{"formula": "Al5N3As2", "sg": "C2", "xc": "GGA-PBEsol", "volume [Å³/atom]": 14}
{"formula": "C6H10Cl4N4Pt", "sg": "P-1", "xc": "r²SCAN+D3(BJ)", "length of lattice vector a [Å]": 7.010, "lattice parameter b [Å]": 7.055, "length of lattice vector c [Å]": 7.210, "density ρ [g cm⁻³]": 2.568, "average nearest-neighbor distance [Å]": 1.278, "experiment": "a = 7.022 Å (293 K, powder X-ray diffraction, on the paper's own axes)"}
{"formula": "CuAg3Zn2Si2S8", "sg": "P1", "case": "+2% uniaxial deformation along [010]", "xc": "B1WC", "calculated band gap E_g [eV]": 2.4}
{"formula": "magnesium zinc mercury telluride (MgZn2HgTe4)", "sg": "I-4", "xc": "GW (G0W0 from HSE06)", "calculated E_g (direct) [eV]": 2.137}
{"formula": "SmAsO4", "sg": "I41/a", "case": "(001) in-plane biaxial strain of +1.6%, no out-of-plane cell relaxation", "xc": "GGA-PBEsol", "largest local magnetic moment (spin contribution) [Bohr magnetons]": 4.988, "ΔE vs. the undeformed cell [meV atom⁻¹]": 6.296, "average in-plane stress (σ_xx + σ_yy)/2 (tensile > 0) [GPa]": 4.953}
{"formula": "PbMgPF", "sg": "P4/nmm", "case": "keeping the BaMgPF lattice", "xc": "SCAN+rVV10", "calculated band gap E_g [eV]": 1.2}
{"formula": "Ru4Co5 intermetallic", "sg": "I4/mmm", "xc": "HSE", "formation energy from the elements [eV per atom]": 0.1}
{"formula": "copper aluminum gallium telluride (Cu3AlGa2Te6)", "sg": "Cm", "case": "Cm ordering, 40% unlike pairs", "xc": "HSE", "density of states N(E) averaged over approximately E_F ± 0.4 eV [states/eV per atom]": 0.071}
{"formula": "Cs2CuSnTeSe3", "sg": "Cm", "xc": "GGA-PBEsol", "volume [Å³/atom]": 32}
{"formula": "Ge2Si5C", "sg": "P3m1", "case": "at 6 GPa", "xc": "r²SCAN", "length of lattice vector a [Å]": 3.618, "length of lattice vector c [Å]": 12.12, "density ρ [g cm⁻³]": 3.597, "average nearest-neighbor distance [Å]": 2.164, "distance from carbon to the closest atom in its first coordination shell [Å]": 1.897, "longest C bond length in the first coordination shell [Å]": 1.897}
{"formula": "SiSn", "sg": "F-43m", "xc": "B3LYP", "calculated E_g (direct) [eV]": 1.545}
{"formula": "lithium iridium sulfide (LiIrS2)", "sg": "P-3m1", "xc": "GGA-PBEsol", "remark": "doubtful", "m_e* [m_0]": 0.42}
{"formula": "Sn4GeTe5", "sg": "I4", "xc": "PET-OMAD-S (machine-learned potential)", "elastic constant C44 [GPa]": 7.25, "isotropic Poisson ratio (VRH)": 0.272}
{"formula": "TiCo4Ir intermetallic", "sg": "F-43m", "xc": "r²SCAN", "remark": "doubtful", "formation energy from the elements [eV per atom]": -0.3}
{"formula": "manganese iron indium oxide (Mn6FeInO2)", "sg": "Fm-3m", "xc": "GGA-PBEsol", "K_0 [GPa]": 129}
{"formula": "barium lead sulfide (BaPb3S4)", "sg": "Cmmm", "xc": "r²SCAN", "Θ_D (elastic) [K]": 226.7}